DFT results

* Ruddlesden–Popper Cs2SnI2Cl2: r²SCAN+rVV10 energy separation between the highest and second-highest valence bands at the VBM k-point 1.72 eV, minimum interband spacing to the next-higher band over near-edge electron states 0.00 eV, smallest energy separation to the next band among states near the valence band maximum 1.62 eV, energy separation between the CBM and the opposite-spin conduction band edge 0.00 eV, abs(Ev↑ − Ev↓) 0.00 eV
* double perovskite Sr2ScTaO6 (P21/c): HSE06 hybrid DFT calculated minimum direct band gap 5.16 eV
* Ti4GeC3 (R-3m): r2SCAN meta-GGA magnetic moment per atom 0.0 μB/atom
* Ca2In3I7 (Immm): optB86b-vdW magnetic moment per atom 0.0 μB/atom
* CsAgCdTe2 (P21/c), temperature: 300: r²SCAN+rVV10 phonon thermal conductivity κph in the direction where it is highest, from the Boltzmann equation with r2SCAN at 300 K 0.40 W/m·K, average LTC at 300 K excluding isotope scattering, from r2SCAN Boltzmann transport calculations 0.37 W/m·K, τ_4ph⁻¹/τ_tot⁻¹ for heat-carrying modes (r2SCAN-BTE, T = 300 K) 20 %, phonon mean free path at which the normalized cumulative κL reaches 0.5 (BTE with r2SCAN, T = 300 K) 17.7 nm
* K22Si10O21 (P1): r²SCAN with independent particles and HSE06's gap, where absorption reaches 1 per μm photon energy at which the absorption coefficient reaches 1 μm⁻¹ 2.24 eV
* Ag2Se (P4/nmm): HSE06 hybrid DFT calculated VBM–CBM gap 1.7 eV; vs experiment: Ag2Se (P212121): band gap = 0.08 eV (293 K)
* InS (R3m): r²SCAN+rVV10 V/N 26 Å^3/atom; vs experiment: InS (Pnnm): volume = 23.29 Å³/atom (diffraction)
* KZn(BH4)Cl2 (P21/m): the Bethe-Salpeter equation (on r²SCAN's bands) total oscillator strength f_tot of the first bright exciton 2.10 per nm³, singlet–triplet energy gap ΔEST 329.0 meV, polarization-maximized oscillator strength of the lowest bright excitonic transition 6.3 per nm³, BSE binding energy of the lowest singlet exciton 1.397 eV, energy separation from S1 to the first bright excitonic state 0.000 meV
* YIr2BeSi (I4mm): PBEsol with the coupling to phonons γ 6.89 mJ/(mol K²)
* ordered Cs0.5Rb0.5PbF3 (Pmc21): r2SCAN meta-GGA magnetic moment per atom 0.0 μB/atom
* Zr2NbH2 (I4/mmm): r2SCAN meta-GGA magnetic moment per atom 0.0 μB/atom
* Na5AuBi2 (P-6m2): r²SCAN+rVV10 magnetic moment per atom 0.0 μB/atom
* α-MgH2 (P42/mnm): r2SCAN meta-GGA c-axis lattice thermal conductivity at 300 K from the Boltzmann transport equation with r2SCAN 47.70 W/m·K
* SbAsO3 (Pc): HSE06+D3 calculated minimum direct band gap 3.39 eV, calculated energy gap including spin-orbit interaction 3.38 eV, theoretical density 5.09 g/cm3, decomposition energy ΔEd (compound minus competing phases) 36 meV/atom
* Ga6S7 (P-3m1): r²SCAN, of the electrons alone, at long wavelengths refr. index 2.378, birefringence Δn 0.381